DFT results

Q: What does DFT (LDA) give for rhombohedral Bi2Te3 [R-3m] (+3% uniaxial strain along [11-20])?
A: The volume is 33.2 Å³ per atom.
When unstrained Bi2Te3 (R-3m) is measured, the volume is 33.95 Å³/atom (diffraction).

Q: What does DFT (r2SCAN) give for LiLaNI [R3m]?
A: The volume is 23.9 Å³ per atom.